Within PBE+U, orthorhombic Na2Co2Ge2O7 (space group Ama2) is found to have a maximum local spin moment of 2.680 Bohr magnetons.
trigonal EuAl2Si2 (space group P-3m1) (uniaxial [0001] strain of +1.5%) was studied in LDA, where its maximum local spin moment equals 6.998 Bohr magnetons.
CdCl2-type nickelous chloride (space group R-3m) (-1.5% biaxial strain parallel to (0001)) was studied in LDA+U, where its maximum local spin moment equals 1.671 Bohr magnetons. In the lab, unstrained NiCl2 (R-3m) shows an ordered moment of 2.11 μB (for Ni).
Within LDA, cubic thulium monoantimonide (space group F-43m) is found to have a maximum local spin moment of 1.550 Bohr magnetons.
Within LDA, monoclinic MnBiTe3 (space group C2/m) ([001]–[010] shear strain: +1.5%) is found to have a maximum local spin moment of 3.415 Bohr magnetons.
cubic strontium nickel tungstate was studied in PBE0, where its maximum local spin moment equals 1.735 Bohr magnetons. In the lab, Sr2NiWO6 (tetragonal B-site ordered double perovskite, I4/m) shows an ordered moment of 1.9 μB (for Ni, 1.5 K, neutron powder diffraction).
Within PBE+U, tetragonal KNaNiF4 (space group I4mm) is found to have a maximum local spin moment of 1.883 Bohr magnetons.
Within r²SCAN, cubic double perovskite Sr2MnMoO6 (space group Fm-3m) (remark: doubtful: differences from other cells or methods may come from unequal k-meshes, smearings or other settings) is found to have a maximum local spin moment of 3.647 Bohr magnetons. In the lab, Sr2MnMoO6 (P21/c) shows an ordered moment of 4.17 μB (for Mn, 1.8 K, neutron powder diffraction).
rhombohedral Fe3Nb4O12F2 (space group R-3m) was studied in PBE+U, where its maximum local spin moment equals 3.790 Bohr magnetons.
rhombohedral MgNiO2 (space group R-3m) was studied in LDA, where its maximum local spin moment equals 1.492 Bohr magnetons.
Within r²SCAN, orthorhombic NaMnAsO4 (space group Pnma) is found to have a maximum local spin moment of 4.570 Bohr magnetons.
rhombohedral Sr3CoNiO6 (space group R-3c) was studied in PBE+U, where its maximum local spin moment equals 1.770 Bohr magnetons.
tetragonal La2RuAlO6 (space group P4/mmm) was studied in PBE (remark: doubtful), where its maximum local spin moment equals 0.001 Bohr magnetons.
Within r²SCAN, trigonal neodymium oxyselenide (space group P-3m1) (+2% biaxial strain in (0001), no Poisson relaxation) is found to have a maximum local spin moment of 2.681 Bohr magnetons.
Within HSE06, monoclinic lithium chromite (space group C2/m) is found to have a maximum local spin moment of 2.845 Bohr magnetons. As measured, LiCrO2 (R-3m) has an ordered moment of 2.68 μB (for Cr, neutron diffraction).
Within PW91, SrMnBi2 (space group I-4m2) (+2.25% uniaxial strain along [110]) is found to have a maximum local spin moment of 3.820 Bohr magnetons. Experimentally, SrMnBi2 (I4/mmm) has an ordered moment of 3.75 μB (for Mn, at 10 K, by neutron diffraction, on a single crystal).
monoclinic lithium manganese dioxide (space group P2/c) was studied in rSCAN, where its maximum local spin moment equals 3.609 Bohr magnetons. When LiMnO2 (Pmmn) is measured, the ordered moment is 3.69 μB (for Mn, 11 K, neutron powder diffraction).
Within MS2, a 2D form of chromium thiobromide (-2.4% in-plane uniaxial strain perpendicular to the shortest lattice vector) is found to have a maximum local spin moment of 2.744 Bohr magnetons.
Within r²SCAN, Hf2TiVO8 (space group Cm) (+2% biaxial strain in the (100) plane, other dimensions held) is found to have a maximum local spin moment of 0.748 Bohr magnetons and an average in-plane normal stress (+ tensile, − compressive) of 7.111 GPa.
Within r2SCAN+D3(BJ), monoclinic copper(II) diselenite (space group C2/c) (remark: not the ground state) is found to have a maximum local spin moment of 0.648 Bohr magnetons. In experiments on it, the ordered moment is 0.52 μB (for Cu, at 6 K, by neutron diffraction, on a single crystal).
hexagonal BaFe2S4 (space group P6322) (uniaxial [11-20] strain of +2%) was studied in LDA, where its maximum local spin moment equals 2.704 Bohr magnetons.
trigonal HgMn5Se2Te4 (space group P3m1) was studied in HSE06, where its maximum local spin moment equals 4.544 Bohr magnetons.
Within HSE06, cubic cobalt gallate (space group Fd-3m) (remark: not the ground state) is found to have a maximum local spin moment of 2.525 Bohr magnetons.
hexagonal AgCuNi2O4 (space group P63/mmc) was studied in r²SCAN, where its maximum local spin moment equals 1.160 Bohr magnetons.